Computed values

PBE0 gives Al3 As2 Sb1 (space group P3m1, No. 156) (lattice parameters set to Ga3As2Sb values) a calculated smallest direct gap of 2.207 eV. PET-OMat-S (machine-learned potential) gives Ag2 O1 (space group P-3m1, No. 164) (lattice parameters set to Ag2F values) a bulk modulus of 53 GPa. DFT (LDA) gives Ge3 Sn1 (space group P-3m1, No. 164) (+0.8% isotropic strain within the (0001) plane) a calculated band gap of 0.00 eV. RPBE predicts that rutile-type ZrO2 (space group P42/mnm, No. 136) has a volume of 13.3 Å³ per atom. When ZrO2 (P21/c) is measured, the volume is 11.72 Å³/atom (diffraction).